Computed values

* WB6O12 in R-3: r2SCAN calculated least direct gap 3.90 eV
* Ba₂Cu₃O₆ in #94: HSE06 calculated least direct gap 1.94 eV
* CaAl2Si2-type BaMg₂As₂ in #164: HSE06 calculated least direct gap 2.16 eV
* MgBeTe2 in I-42d: HSE06 calculated least direct gap 2.86 eV, calculated band gap with spin-orbit coupling 2.58 eV
* Ac₂FeAlO₆ in #148: HSE06 calculated least direct gap 3.61 eV, density 8.79 g/cm³, energy above competing phases 15 meV/atom
* Li₂Be₈C₃N₂ in #166: HSE06 calculated least direct gap 4.23 eV
* K5GdO4 in Pmmn: HSE06 calculated least direct gap 3.46 eV, calculated band gap with spin-orbit coupling 3.44 eV
* Ba₂P₇Br in #11: HSE06 calculated least direct gap 2.65 eV
* hexagonal La₂O₃: HSE06 calculated least direct gap 5.42 eV [experiment: La2O3 (C-form, Ia-3): optical gap 5.6 eV (film, onset of strong absorption, UV absorption edge)]
* Sr₂CrO₃ in #71: r²SCAN0 calculated least direct gap 3.99 eV, density 5.19 g/cm³
* FeGa(AsO₄)₂ in #12: r²SCAN+U calculated least direct gap 2.46 eV, calculated band gap with spin-orbit coupling 2.45 eV
* Zn₅Re₂N₈ in #119: HSE06 calculated least direct gap 2.15 eV, calculated band gap with spin-orbit coupling 1.96 eV, density 6.97 g/cm³, energy above competing phases 75 meV/atom
* CuMg2AlTe4 in I-4: HSE06+D3 calculated least direct gap 2.73 eV, calculated band gap with spin-orbit coupling 2.50 eV, density 4.64 g/cm³, energy above competing phases 51 meV/atom
* Tl₃ScIn₂Se₆ in #12: HSE06 calculated least direct gap 0.69 eV, calculated band gap with spin-orbit coupling 0.31 eV
* BaNb8O14 in Pbam: HSE06 calculated least direct gap 0.90 eV, density 6.46 g/cm³, energy above competing phases -26 meV/atom
* NbTeSeBr₂ in #2: r²SCAN+D4 calculated least direct gap 1.23 eV
* Ba₅Nb₃O₁₃ in #176: HSE06 calculated least direct gap 3.49 eV
* La₂NiO₄ in #64: r²SCAN+U+rVV10 calculated least direct gap 2.82 eV
* Cs₃Cu₃Sb₂O₈ in #166: HSE06 calculated least direct gap 2.92 eV, calculated band gap with spin-orbit coupling 2.90 eV
* SiSe₂ in #15: r²SCAN+D4 calculated least direct gap 1.68 eV, calculated band gap with spin-orbit coupling 1.69 eV [experiment: SiSe2 (phase not stated): band gap 2.4 eV]
* ZnInAsTe in #9: HSE06 calculated least direct gap 1.24 eV
* KSc(CO3)2 in R-3c: HSE06 calculated least direct gap 5.81 eV
* Ba₂ZnH₂O₂ in #139: HSE06 calculated least direct gap 3.48 eV, calculated band gap with spin-orbit coupling 2.63 eV, density 5.29 g/cm³, energy above competing phases 100 meV/atom
* SbSiTe3 in R-3: HSE06 calculated least direct gap 0.98 eV, calculated band gap with spin-orbit coupling 0.71 eV [experiment: band gap 0.6 eV (powder, optical absorption edge)]